First-principles data

Formula, Symmetry, Case, Functional, Remark, Result, measured
Be₃ReO₃HN₂, Pm, -, "the RPA on parting layers (on PBEsol's orbitals, with r2SCAN+rVV10's spacing and relaxation)", -, RPA exfoliation energy 77.8 meV Å⁻², -
PtNiCsGe₂, C2, -, r²SCAN, -, magnetization M 0.00 Bohr magnetons per atom, -
AgInZrF8, P-1, -, "derived from HSE06, and from the study of self-trapping (r2SCAN, with the carrier's self-interaction removed), with any spin-orbit correction", -, "calculated conduction band minimum relative to the small hole polaron level, with any spin-orbit correction to E_g 1.73 eV", -
Tl2ZrSnS4, C2/c, -, r2SCAN+rVV10, -, magnetization M 0.00 Bohr magnetons per atom, -
W₂O₅, P2/m, -, r2SCAN+U, -, average volume per atom 13.4 Å^3/atom, -
(101̄3)-oriented Al₂Co₃Si surface, P3̄m1, -, r²SCAN, -, surface energy σ 2.24 J/m^2, -
Pt₃Rh₁₃Ta₄, P4/mmm, -, r²SCAN, -, average volume per atom 14.5 Å^3/atom, -
orthorhombic perovskite GaYO₃, -, O monovacancy, "r2SCAN, against HSE06's band edges", -, "oxygen vacancy donor level below the conduction band minimum 2.19 eV; min(E_T − E_V, E_C − E_T) for the deepest defect level 2.38 eV; acceptor transition level relative to the valence band maximum 5.35 eV", -
(101̄1)-oriented MoScGe surface, P6̄2m, -, r²SCAN, perhaps lowered by a distortion, surface energy σ 1.70 J/m^2, -
CuMn2GaO6, C2/c, -, r2SCAN+U, -, "largest atomic magnetic moment 3.30 μB; net magnetization 0.00 T; lowest energy among non-FM spin configurations, referenced to FM -1 meV per magnetic atom", -
ZrZnPb, P63/mmc, -, r²SCAN, -, formation enthalpy -0.04 eV atom⁻¹, -
Au2SiS3, C222, -, r2SCAN+rVV10, -, incompressibility 21 GPa, -
HfAgCsTe₃, P2₁/m, -, r2SCAN+rVV10, -, average volume per atom 33.8 Å^3/atom, -
HfNF, P2₁/m, -, r2SCAN+rVV10, -, average volume per atom 12.3 Å^3/atom, -
MgY₃ONSe₃, P2₁/m, -, r2SCAN+rVV10, -, average volume per atom 20.2 Å^3/atom, -
Al₄HfC₄, R3̄m, -, r²SCAN, -, average volume per atom 11.7 Å^3/atom, -
Zr36Cd18N19, P3m1, -, r²SCAN, -, magnetization M 0.00 Bohr magnetons per atom, -
CoSc9Ga2Ta3Nb9O48, P2, -, r²SCAN, -, magnetization M 0.00 Bohr magnetons per atom, -
Zn₃Pd, I4/mmm, -, r²SCAN, -, formation enthalpy -0.38 eV atom⁻¹, -
LaCu5Sn, Pnma, -, r²SCAN, -, incompressibility 107 GPa, -
Zr₇U₂C₅N₄, Immm, -, r²SCAN, -, "largest atomic magnetic moment 0.57 μB; net magnetization 0.00 T; magnitude of the spin polarization at the Fermi level 0.00 %; lowest energy among non-FM spin configurations, referenced to FM -15 meV per magnetic atom", -
ilmenite NaSbO₃, -, -, HSE06, -, average volume per atom 13.1 Å^3/atom, volume = 12.92 Å³/atom (diffraction)
GdMo5O8, P21/c, (011) surface, r2SCAN+U, -, adsorption energy E_ads of CO on a surface metal or metalloid cation -1.01 eV, -
ZnHg₂S₃, Cmc2₁, -, HSE06, -, calculated E_g (direct) 1.26 eV, -